{"formula": "NaHHf₂O₅", "sg": "Cm, monoclinic", "xc": "r2SCAN+D3(BJ)", "average volume per atom [Å^3/atom]": 12.5}
{"formula": "CsTlCl3", "sg": "Fm-3m", "xc": "r2SCAN", "average volume per atom [Å^3/atom]": 34.7}
{"formula": "ordered HgTe₀.₇₅Se₀.₂₅", "sg": "P4̄3m, cubic", "xc": "PBEsol", "average volume per atom [Å^3/atom]": 33.2}
{"formula": "ordered TiGa₀.₂₅Al₀.₇₅", "sg": "Pmmm, orthorhombic", "xc": "PBE", "average volume per atom [Å^3/atom]": 16.1}
{"formula": "TeSe₅", "sg": "C2, monoclinic", "case": "C2 atomic arrangement with 17% mixed pairs", "xc": "PET-OMAD-S+D3(BJ) (machine-learned potential)", "average volume per atom [Å^3/atom]": 23.6}
{"formula": "cubic indium(III) nitride", "case": "-4.5% (001) biaxial strain", "xc": "PET-OMAD-S+D3(BJ) (machine-learned potential)", "average volume per atom [Å^3/atom]": 14.7, "measured": "unstrained InN (P63mc): volume 15.39 Å³/atom (diffraction)"}
{"formula": "Tl3AsO3", "sg": "R3m", "xc": "MACE-MPA-0 (machine-learned potential)", "average volume per atom [Å^3/atom]": 24.6}
{"formula": "MgZn3O4", "sg": "Amm2", "xc": "SevenNet-l3i5 (machine-learned potential)", "average volume per atom [Å^3/atom]": 12.9}